Calculated properties

| crystal | space group | system | theory | result | expt. |
|---|---|---|---|---|---|
| CeScSi | I4/mmm | -1% biaxial strain in the (001) plane | r2SCAN+SOC | density of states within about 0.2 eV of the Fermi energy 1.536 states/eV per atom; maximum local spin moment 1.054 μB; highest atom-resolved orbital moment m_L in absolute value 0.174 μB | unstrained CeScSi (P-1): ordered moment 1.51 μB (for Ce, 1.5 K, neutron powder diffraction) |
| TaWGe2Si2 | C2/m | - | DFT-LDA | density of states within about 0.2 eV of the Fermi energy 0.256 states/eV per atom | - |